DFT (PBEsol) predicts that Rb$_4$PdPtC$_4$ [C2/m] (+4.5% shear deformation between [010] and [100]) has a calculated smallest direct gap of 1.252 eV. PET-MAD-S 1.6 (machine-learned potential) predicts that Ca$_4$ScNbSe$_8$ [C2/m] has a shear modulus (Hill average) of 19.04 GPa and a Young's modulus (Hill average) of 50.60 GPa. SevenNet-l3i5 (machine-learned potential) gives Mn$_3$Ni$_3$BiP$_2$ [P$\bar{6}$] a bulk modulus of 105 GPa. DFT (PBE) predicts that manganous sulfide [P6$_3$/mmc] (uniaxially strained by -1.2% along [0001]) (remark: doubtful) has a density of states within about 0.2 eV of the Fermi level of 0.075 states/eV per atom. DFT (PBE) gives τ-AlMn an elastic constant C12 of 45.89 GPa, an elastic constant C13 of 101.6 GPa, an elastic constant C33 of 144.6 GPa, an elastic constant C44 of 122.0 GPa, a largest spin moment on one atom of 2.361 μB and a Poisson's ratio (Hill average) of 0.239. In the lab, AlMn (τ, P4/mmm) shows an ordered moment of 1.94 μB (for Mn). WC predicts that TaSi$_3$C$_4$ [P3m1] (uniaxially strained by +1.5% along [11$\bar{2}$0]) has a density of states within about 0.4 eV of the Fermi level of 0.155 states/eV per atom. DFT (PBEsol) predicts that full-Heusler MnRh$_2$Ti has a density of states within about 0.2 eV of the Fermi level of 0.337 states/eV per atom, a mean Fermi velocity of 3.733 10⁵ m/s, a spin polarisation near the Fermi level of -16.02 % and a largest spin moment on one atom of 3.656 μB. PET-OMat-S (machine-learned potential) predicts that AgCuIn$_2$Se$_4$ [Aem2] has a volume of 27.3 Å³ per atom. DFT (PBE) predicts that WCr3O8 [Pm] (remark: doubtful: the k-mesh, or the interpolation on it, may be too coarse) has a magnetic moment of 0.62 μB per atom. DFT (PBEsol) gives InSb [Immm] (-1% biaxial strain in the (100) plane) a lattice constant a of 3.194 Å, a lattice constant b of 5.509 Å, a lattice constant c of 5.930 Å, a density of 7.530 g/cm³, a mean distance to the nearest neighbour of 2.965 Å and a shortest distance from Sb to its first shell of neighbours of 2.965 Å. Experimentally, InSb (Immm) has a = 3.18 Å (synchrotron X-ray diffraction, on the paper's own axes). Experimentally, unstrained InSb (F-43m) has a density of 5.775 g/cm³ (298 K). PET-MAD-S 1.6 (machine-learned potential) gives Ru9Pt [P-6m2] (-1.5% biaxial strain in the (10-10) plane) an energy relative to the unstrained cell of 10.83 meV/atom and a mean in-plane stress, positive in tension of -8.710 GPa. MACE-MPA-0 (machine-learned potential) predicts that cubic germanium(II) sulfide [Fm$\bar{3}$m] has a shear modulus (Hill average) of 32.21 GPa, a Young's modulus (Hill average) of 83.94 GPa, an elastic constant C11 of 156.3 GPa, an elastic constant C12 of 28.43 GPa, an elastic constant C44 of 19.58 GPa and a Poisson's ratio (Hill average) of 0.303. DFT (PBE) predicts that Ta2O5 [Pmmn] (remark: doubtful: it includes the strain energy of another functional's geometry) has an energy relative to the C2/m structure of -24.94 meV/atom. HSEsol gives a sheet of CdF2 (+1.6% uniaxial strain along a shortest lattice vector) a calculated band gap of 5.80 eV. PBE+U gives K$_6$MnO$_4$ [P6$_3$mc] (ferromagnetic order) a magnetic moment of 0.45 μB per atom. WC gives Ni$_3$Pd [Cmmm] a magnetic moment of 0.53 μB per atom. When Ni0.75Pd0.25 (alloy, Fm-3m) is measured, the saturation moment per atom is 0.59 μB. DFT (PBE) gives ordered Ba$_{0.5}$Sr$_{0.5}$HfO$_3$ [Amm2] a formation energy of -3.31 eV per atom. DFT (PBE) predicts that Sn3GeSi2N8 [Pm] (+1.5% biaxial strain in the (001) plane, other dimensions held) has a mean distance to the nearest neighbour of 1.856 Å, a shortest distance from Sn to its first shell of neighbours of 2.007 Å and a longest distance from Sn to its first shell of neighbours of 2.103 Å. DFT (PBEsol) gives Nb$_2$TiVSe$_8$ [C2/m] ((001) plane strained biaxially by +0.75%) a volume of 20.6 Å³ per atom. DFT (PBE) predicts that tetragonal Sr2HfRuO6 [P4/mcc] (under biaxial strain of +1.2% in the (001) plane) (remark: doubtful) has a magnetic moment of 0.20 μB per atom. HSE06@PBE predicts that ordered Mg$_{0.5}$Cd$_{0.5}$Se$_{0.25}$Te$_{0.75}$ [Cm] (uniaxially strained by -0.8% along [001]) has a calculated band gap of 1.99 eV. DFT (PBE) gives ordered Mo$_{0.75}$W$_{0.25}$S$_2$ [Pmm2] ((010) plane strained biaxially by +1.6%) a calculated smallest direct gap of 1.277 eV. AM05 gives CsRbZrF$_6$ [P$\bar{3}$m1] (P$\bar{3}$m1-ordered, unlike-pair fraction 100%) (remark: doubtful) an electron effective mass of 4.57 electron masses. DFT (r2SCAN) gives ordered SnZr$_{0.5}$Hf$_{0.5}$O$_3$ [R3m] a hole mass (harmonic mean over directions) of 0.965 m_e.